Calculated properties

Calculations on TaRuCo2 (I4/mmm) (+1.6% biaxial strain in the (001) plane) with PET-OMat-S (machine-learned potential) yield an atomic volume of 13.2 Å³ per atom.

Experimentally, unstrained ZrB12 (Fm-3m) has a volume of 7.82 Å³/atom (293 K, diffraction). With hybrid DFT (HSE06), we obtain for ZrB12 (Fm-3m) (-1% biaxial strain in the (001) plane) an atomic volume of 7.6 Å³ per atom.

When unstrained KNbO3 (P4mm) is measured, the volume is 12.98 Å³/atom (diffraction). Calculations on rhombohedral potassium niobate ((101̄0) in-plane biaxial strain of +1%) with DFT (PBEsol) yield an atomic volume of 13.0 Å³ per atom.

Calculations on Hf3Ni3Ge2Si (P-62m) (+2.4% biaxial strain in the (10-10) plane) with DFT (r2SCAN) yield an atomic volume of 15.2 Å³ per atom.

Calculations on rhombohedral BiRhF₆ (No. 148) with SevenNet-l3i5 (machine-learned potential) yield an atomic volume of 15.9 Å³ per atom.

Calculations on orthorhombic InGaPSb (No. 17) ((001) in-plane biaxial strain of +2%) with DFT (r2SCAN) yield an atomic volume of 27.7 Å³ per atom.

Calculations on tetragonal PtNiSi (No. 129) with PET-OMat-S (machine-learned potential) yield an atomic volume of 12.9 Å³ per atom.

Experimentally, Nb (Im-3m) has a volume of 18.56 Å³/atom (diffraction). Calculations on Nb (Fd-3m) with HISS yield an atomic volume of 18.5 Å³ per atom.

With DFT-LDA, we obtain for orthorhombic Ge₄S₃Te (No. 38) (remark: doubtful: it relaxed to a cell whose proportions differ from the given one's by over 8%) an atomic volume of 20.5 Å³ per atom.

With DFT (r2SCAN), we obtain for rhombohedral Cd₃Zn₅Te₈ (No. 160) (under 4.5 GPa pressure) an atomic volume of 28.5 Å³ per atom.

In experiments on Ta (P-421m), the volume is 18.41 Å³/atom (diffraction). Calculations on hcp tantalum (No. 194) with DFT (PBEsol) yield an atomic volume of 18.1 Å³ per atom.

With DFT (r2SCAN), we obtain for Ba2Au4CuGe3 (P-4m2) an atomic volume of 22.2 Å³ per atom.

Calculations on monoclinic CaTiAs₂O₈ (No. 12) with DFT (r2SCAN) yield an atomic volume of 13.1 Å³ per atom.

With DFT (PBEsol), we obtain for monoclinic Pb₃TeSeI₂ (No. 8) an atomic volume of 36.6 Å³ per atom.

With BLYP, we obtain for Cd3SbBr3 (Pm) an atomic volume of 42.0 Å³ per atom.

With DFT-LDA, we obtain for rhombohedral PbSrNBr (No. 160) an atomic volume of 22.6 Å³ per atom.